Computed values

PBE+D4 gives a 2D sheet of Si2AsP in Cm, No. 8 (1-layer-thick film) (remark: doubtful) an ionization energy of 5.71 eV.

PBE predicts that the (100) surface of Si2GeSn in Pmma, No. 51 (6.0-Å-thick slab passivated with hydrogen) has an ionization energy of 4.52 eV.

vdW-DF-C09 gives the (110) surface of AlSb (6.5 Å slab) an ionization energy of 4.87 eV. Experimentally, the (110) surface of AlSb (F-43m) has an ionisation energy of 5.22 eV ((110) face).

PBE gives the (11-20) surface of MgCdZnTe3 in P3m1, No. 156 (9.1 Å slab) an ionization energy of 5.48 eV.

PBE gives a (010) thin film of Ga2AlP3 (slab thickness ca. 12 Å, Miller indices {110} in the underlying cubic lattice, As substitution at the outermost P positions) an ionization energy of 5.26 eV.

PBE+rVV10L predicts that the (001) surface of rock salt BaSe (16.4 Å slab) has an ionization energy of 4.25 eV. In experiments on BaSe (cubic, Fm-3m), the ionisation energy is 4.7 eV (298 K, photoelectric threshold).

HSE06@PBE gives the (100) surface of HInO2 in Pmn2_1, No. 31 (13.3 Å slab) an ionization energy of 7.76 eV.

LDA predicts that a 2D sheet of BN in P-6m2, No. 187 (1-layer-thick film) has an ionization energy of 6.13 eV.

PBEsol gives the (11-20) surface of In5N2P3 in R3m, No. 160 (5.8 Å slab) an ionization energy of 5.06 eV.

PBEsol predicts that the (10-10) surface of wurtzite AlN in P63mc (13.5 Å film) has an ionization energy of 5.70 eV. When AlN (P63mc) is measured, the ionisation energy is 9.5 eV (air-exposed epitaxial film, unchanged after sputter and anneal, synchrotron ARUPS).

r²SCAN predicts that the (11-20) surface of Nb3VC2 in P3m1, No. 156 (9.3 Å slab) has an ionization energy of 3.31 eV.

WC predicts that a 2D sheet of AlBN2 has an ionization energy of 5.31 eV.

PW91 predicts that the (10-10) surface of In5GaP6 in P31m, No. 157 (12.5 Å slab) has an ionization energy of 5.25 eV.

PBE gives the (010) surface of In3NPAs in Cm, No. 8 (4.0 Å slab) an ionization energy of 5.29 eV.

HSE06 gives the neutral Ti vacancy in a sheet of TiGaCl6 (32-atom supercell) an ionization energy of 8.65 eV.

rev-vdW-DF2 gives a 2D sheet of 2H-WS2 in P6_3/mmc, No. 194 (N = 2 layers) an ionization energy of 5.55 eV. Measurements on WS2 (R3m) find an ionisation energy of 5.74 eV (film, 1 layer).

PBE predicts that the (11-20) surface of BiAs in R3m, No. 160 (8.4 Å slab) has an ionization energy of 4.42 eV.

PBEsol predicts that the (0001) surface of β-Si3N4 in P63/m (4.4 Å film) has an ionization energy of 5.91 eV.

PBE predicts that the (111) surface of cuprite Cu2O (7.4 Å slab) has an ionization energy of 4.87 eV. In experiments on the (111) surface of Cu2O (Pn-3m), the ionisation energy is 5.78 eV ((111) face, 90 K, 6 eV laser photoemission).

LAK predicts that the (001) surface of monoclinic HfO2 in P21/c (5.2 Å film) has an ionization energy of 7.56 eV.

PBEsol predicts that the (110) surface of AlAs (14.1 Å slab) has an ionization energy of 5.35 eV. In experiments on AlAs (F-43m), the ionisation energy is 6 eV.

optB88-vdW gives a 2D sheet of 2H-WTe2 in P6_3/mmc, No. 194 (1-layer-thick film) an ionization energy of 4.95 eV.

HSE06@PBE gives the (010) surface of Cd3SeTe2 in Imm2 (13.5 Å film) an ionization energy of 5.76 eV.

PBEsol+D3(BJ) predicts that a 2D sheet of beta-H2CdO2 (N = 2 layers) has an ionization energy of 4.24 eV.

HSE06@PBE predicts that the (001) surface of B1 PbS (8.8 Å slab) has an ionization energy of 4.67 eV. Experiment gives PbS (Fm-3m) an ionisation energy of 5 eV (photoemission threshold).

PBEsol+D3(BJ) predicts that the (010) surface of Al6As4SbP in Cm, No. 8 (18.4 Å slab) has an ionization energy of 5.20 eV.

HSE06 gives the (010) surface of huanzalaite (MgWO4) (5.8 Å slab) an ionization energy of 8.30 eV.

PBE gives the (110) surface of α-CuInSe2 (6.2 Å slab) an ionization energy of 5.16 eV. Experimentally, CuInSe2 (I-42d) has an ionisation energy of 5.65 eV (single crystal, (011) face, photoelectron spectroscopy).

HSE06 gives the (11-20) surface of Sr2PH in P3m1, No. 156 (6.6 Å slab) an ionization energy of 3.48 eV.

rSCAN gives the (100) surface of YNbO4 in P2_1, No. 4 (10.2 Å slab) an ionization energy of 7.15 eV.

PBEsol gives the (11-20) surface of Cs2NaBr3 in P-3m1 (4.7 Å film) an ionization energy of 5.64 eV.

PBE gives the (100) surface of GaAl4P5 in I-4m2 (5.8 Å film) an ionization energy of 5.57 eV.